TlCu$_{2}$(SeO$_{3}$)$_{2}$ in P$\bar{1}$, no. 2 by DFT-r2SCAN => atomic volume 18.1 A^3/atom
PdCuAl in Cmcm by DFT-r2SCAN => mean Bader atomic volume of palladium 20.1 Å³, mean Bader atomic volume of copper 13.3 Å³, mean Bader atomic volume of aluminum 6.5 Å³
Nb$_{2}$P$_{4}$O$_{15}$ in P2$_{1}$, no. 4 by r²SCAN shifted to the HSE06 gap => refractive index extrapolated to infinite wavelength 1.69, electronic part of the relative permittivity (ε$_{el}$) 2.86, refractive index n (λ = 589 nm) 1.72, long-wavelength birefringence 0.060, birefringence Δn at 589 nm 0.063, reciprocal dispersive power 42
C$_{12}$H$_{26}$N$_{6}$O$_{8}$ in P$\bar{1}$, no. 2 by r²SCAN+rVV10 => atomic volume 7.8 A^3/atom; vs observed: volume = 8.24 Å³/atom (100 K, diffraction)
Sc6As3PS2 in C2/m by DFT-r2SCAN => reflectance (λ = 450 nm) 35 %, reflectance (λ = 550 nm) 34 %, reflectance (λ = 633 nm) 32 %, reflectance (λ = 650 nm) 31 %
TlMo$_{2}$O$_{2}$Cl$_{7}$ in P$\bar{1}$, no. 2 by r²SCAN+U+rVV10 => total magnetic moment per atom 0.00 Bohr magnetons per atom
LaCu$_{9}$Si$_{4}$ in I4/mcm, no. 140 by DFT-r2SCAN => formation energy per atom -0.31 eV atom⁻¹
Mg6Zn5Al in Cmmm by DFT-r2SCAN => number of 3d electrons per zinc atom in filled states 10, occupied Zn 3d band center relative to the Fermi level -7.70 eV, number of 3p electrons per aluminum atom in filled states 3.6, occupied Al 3p band center relative to the Fermi level -3.00 eV
C$_{8}$H$_{11}$Cl$_{3}$CuN$_{4}$O$_{3}$ in P$\bar{1}$, no. 2 by r²SCAN+rVV10 => shortest O–H distance 0.97 Å, shortest N–H distance 1.03 Å, shortest C–H distance 1.08 Å, shortest C–O distance 1.21 Å, shortest C–N distance 1.32 Å, shortest Cu–N distance 1.98 Å
Sr$_{2}$CaAl$_{2}$Ge$_{2}$ in Immm, no. 71 by DFT-r2SCAN => avg. Bader charge (Sr) 1.32 e, avg. Bader charge (Ca) 1.38 e, avg. Bader charge (Ge) -2.34 e
holmium chromate in I4$_{1}$22, no. 98 by r²SCAN+U shifted to the HSE06 gap (remark: 4f levels left out) => calculated blueshift of the absorption onset from the bandgap 0.36 eV, energy at which direct absorption first reaches 10 per micrometre 2.35 eV, direct-transition absorption coefficient α(589 nm) 0.00 per μm, photovoltaic efficiency limit of a 0.5 μm film from direct optical transitions 9.2 %
CaRh$_{4}$In$_{8}$ in I4/mmm, no. 139 by DFT-r2SCAN => number of 4d electrons per rhodium atom in filled states 8.5, occupied Rh 4d band center relative to the Fermi level -2.25 eV, number of 5s electrons per indium atom in filled states 1.0, occupied In 5s band center relative to the Fermi level -6.17 eV, number of 5p electrons per indium atom in filled states 2.1, occupied In 5p band center relative to the Fermi level -3.56 eV